Nb4NiInC2 (space group P-6m2); r2SCAN; lattice constant a 3.142 Å; lattice constant c 13.62 Å; density 8.114 g/cm³; mean distance to the nearest neighbour 2.352 Å; shortest distance between two atoms 2.189 Å
SrSeO4(001) surface (space group P2_1/c), film thickness 10.4 Å; r2SCAN; surface energy 0.4 J/m²
Fe8Al (space group I4/mmm); r2SCAN; density of states within about 0.4 eV of the Fermi level 0.696 states/eV per atom; spin polarisation near the Fermi level -49.10 %; largest spin moment on one atom 2.720 μB
AgAs2(001) surface (space group P2_1/c), film thickness 7.7 Å; r2SCAN; work function 5.0 eV
RbScCr2O8 (space group C2/m), Cr_i^× center, supercell size: 36 atoms; evGW@r2SCAN; calculated gap between filled and empty levels 2.688 eV
V3SiC(110) surface (space group Cmcm), film thickness 5.8 Å; r2SCAN; surface energy 3.0 J/m²
NiCuAl2(110) surface (space group Fm-3m), film thickness 10.3 Å; HISS; calculated band gap 0.0 eV
fergusonite YNbO4 (space group C2/c); TM; calculated widest gap near the Fermi level 3.745 eV; calculated gap between filled and empty levels 3.745 eV [measured: band gap = 4.4 eV (transmittance)]
D022 NbAl3, As_Al center (site 1 of 2), 1/27 substitution; PBEsol; density of states within about 0.4 eV of the Fermi level 0.242 states/eV per atom
CsKMgSnS4 (space group I222); r2SCAN+rVV10; formation energy -1.3 eV per atom
ScCd3InO6 (space group R3m), Zn_Cd center (site 2 of 3), 1/12 substitution; vdW-DF-C09; calculated widest gap near the Fermi level 0.477 eV; calculated gap between filled and empty levels 0.477 eV
VFe2Pt3 (space group P4/mmm); PBEsol; net magnetic moment 1.0 μB per atom
La6In2CO (space group Fm-3m); HSEsol; density of states within about 0.4 eV of the Fermi level 0.401 states/eV per atom
Fe3NiSi4 (space group R3), neutral Ni vacancy, 32-atom cell, from the pure elements; PBEsol; formation energy 1.4 eV
TiTa2NbMo4 (space group R-3m), V_Nb^× center, supercell size: 32 atoms; PBEsol; density of states within about 0.4 eV of the Fermi level 0.948 states/eV per atom
NaTaO3 (space group Cmcm), Ta_Na^× center (4-fold site), supercell size: 40 atoms; PBEsol (remark: doubtful: the moment doesn't fit the electron count, so bands are partly filled on this k-mesh); calculated widest gap near the Fermi level 2.593 eV; calculated gap between filled and empty levels 0.000 eV [measured: undoped NaTaO3 (perovskite, Pnma): band gap = 4.0 eV (approximate)]
CsCl-type CsH (space group Pm-3m), (110) surface, 15.8 Å film; PET-OMAD-S (machine-learned potential); surface energy 0.2 J/m²
ordered Cd0.2Hg0.8S0.2Se0.8(010) surface (space group Imm2), film thickness 8.6 Å; PBEsol; surface energy 0.2 J/m²
Ta3W4N7 (space group P-6m2); PBEsol; bulk modulus 386 GPa
Ni2AuSn4 (space group R-3m), Pd substituting for Au, 1 in 4; r2SCAN; lattice constant a 4.214 Å; lattice constant c 26.67 Å; mean distance from the doped site to its 8 nearest neighbours 2.753 Å; change in volume per atom -0.823 %
Nb3V3C4 (space group Amm2); r2SCAN; transverse speed of sound in a polycrystal 4.224 km/s; elastic Debye temperature 633.7 K
Ta3WMo2(101) surface (space group P4/mmm), film thickness 9.1 Å; vdW-DF (remark: doubtful: it includes the strain energy of another functional's geometry); surface energy 3.1 J/m²
tetragonal SrHfO3 (space group I4/mcm), Ru substituting for Hf, 1 in 6; r2SCAN (remark: doubtful); substitution energy 8.2 eV
NaLiPo (space group P4/nmm); HSE06; calculated widest gap near the Fermi level 1.908 eV; calculated gap between filled and empty levels 1.908 eV